Simulation summary

When Mg2CuAlS4 [I-42m] is calculated with SCAN (remark: doubtful: it includes the strain energy of another functional's geometry), the energy of formation is -1.3 eV per atom.
We ran PBEsol on Zn2Ca3SrN2As2 [No. 6] and found that its mean electron mass is 0.70 electron masses.
We ran r2SCAN on PtFeBaO6 [No. 163] and found that its net moment is 0.2 μB per atom.
We ran SCAN on Ga2Al2Sb3As [No. 156] and found that its onset of strong absorption (10 per μm) is 2.026 eV, its reflectance at 589 nm is 39.30 %, its refractive index at 589 nm is 4.285, its extinction coefficient at 589 nm is 0.553, its refractive index at 193 nm is 0.940 and its extinction coefficient at 193 nm is 2.420.
We ran OFR2 on IrBa2O4 [No. 139] (+1.6% biaxial strain parallel to (100), zero out-of-plane strain) and found that its calculated band gap is 0.0 eV. Experiment gives IrBa2O4 (I4/mmm) a band gap of 0.11 eV (film, 295 K, optical absorption edge).
We ran PBEsol on RuCuCo10 [No. 8] and found that its density of states within about 0.4 eV of the Fermi level is 1.202 states/eV per atom, its spin polarisation near the Fermi level is -26.60 % and its largest spin moment on one atom is 1.597 μB.
We ran r2SCAN on In3Ga2BSb6 [P3m1] and found that its density is 5.600 g/cm³, its mean distance to the nearest neighbour is 2.626 Å, its lattice constant a is 4.395 Å, its lattice constant c is 21.72 Å and its mean distance from the Sb site to its first shell of neighbours is 2.694 Å.
We ran PBEsol on CdAuKS2 [No. 13] (in the KAuCdSe2 lattice) and found that its elastic Debye temperature is 125.6 K.
We ran MS-B86bl on Mo3ZrHf2N6 [No. 189] and found that its volume is 11 Å³ per atom.
When Mn4Co5 [I4/mmm] is calculated with HSE06, the density of states within about 0.2 eV of the Fermi level is 0.252 states/eV per atom, the spin polarisation near the Fermi level is -17.98 % and the largest spin moment on one atom is 3.904 μB.
When GeSi5 [No. 21] (+3% isotropic strain within the (001) plane) is calculated with rSCAN, the volume is 21 Å³ per atom.
We ran HSE06 on Pt2Ta [No. 227] and found that its calculated band gap is 0.0 eV.
We ran PET-OMAD-S (machine-learned potential) on Cu4Zn3 [Immm] and found that its energy of formation is -0.1 eV per atom.
We ran optB88-vdW on RbCsBrI [No. 123] (remark: without LO-TO splitting) and found that its top optical phonon is 94 cm⁻¹.
When HgZn3Ag4Zr8 [No. 71] is calculated with MACE-MPA-0 (machine-learned potential), the shear modulus (Hill average) is 32.94 GPa, the Young's modulus (Hill average) is 88.88 GPa, the Poisson's ratio (Hill average) is 0.349, the longitudinal speed of sound in a polycrystal is 4.173 km/s, the transverse speed of sound in a polycrystal is 2.009 km/s and the elastic Debye temperature is 248.5 K.
When AlNi2V [No. 225] is calculated with PET-OMat-S (machine-learned potential), the bulk modulus is 180 GPa.
When CaNa2Br4 [No. 139] is calculated with LAK, the hole mass (harmonic mean over directions) is 1.690 m_e.
We ran rev-vdW-DF2 on sulfur dioxide [No. 41] and found that its median energy of the optical transitions is 8.477 eV.
We ran PBEsol on lithium stannate [No. 36] (remark: without LO-TO splitting) and found that its top optical phonon is 678 cm⁻¹.
When Pb5Zn3S8 [No. 6] is calculated with HSE06, the calculated band gap is 1.6 eV.
We ran mTASK on PoSe2 [No. 12] (remark: doubtful) and found that its hole mass (harmonic mean over directions) is 0.256 m_e.
When Pb4P5N3 [R3] is calculated with SCAN (remark: doubtful: it includes the strain energy of another functional's geometry), the energy of formation is 0.2 eV per atom.
We ran PBEsol on VSc2AsO8 [No. 82] and found that its mean electron mass is 3.35 electron masses.
We ran MACE-MPA-0+D3(BJ) (machine-learned potential) on Pd2ZrO6 [No. 162] and found that its elastic constant C44 is 106.0 GPa, its Poisson's ratio (Hill average) is 0.333, its longitudinal speed of sound in a polycrystal is 6.746 km/s, its transverse speed of sound in a polycrystal is 3.379 km/s and its elastic Debye temperature is 498.0 K.